Computed values

Pd3Fe [R-3m, rhombohedral] by r²SCAN → volume 14.4 A^3/atom
AlGaAs2 [P2/m, monoclinic] by r²SCAN → volume 23.5 A^3/atom
Rb4Al3GaSi2Ge2 [Imm2] by PET-MAD-S 1.6 (machine-learned potential) → volume 30.2 A^3/atom
fluorite-type LaH2 [Fm-3m, cubic] by MS-PBEl → volume 15.1 A^3/atom [measured: volume = 15.09 Å³/atom (diffraction)]